Computed values

Calculations on Sr3Ta2O8 (R-3m) with r²SCAN yield a volume of 15.8 Å³ per atom.

Calculations on Ag$_8$Au (I4/mmm) (biaxially strained by +1% in the (001) plane) with r²SCAN yield a volume of 17.4 Å³ per atom.

Calculations on BFe$_2$ (I4/mcm) with DFT-LDA yield a density of states within about 0.2 eV of the Fermi level of 0.876 states/eV per atom, a spin polarisation near the Fermi level of -7.17 % and a largest spin moment on one atom of 1.583 μB. In experiments on BFe2 (I4/mcm), the ordered moment is 1.9 μB (tetragonal CuAl2-type, for Fe).

Calculations on PdRuSc$_2$ (Fm$\bar{3}$m) with r²SCAN yield a volume of 17.0 Å³ per atom.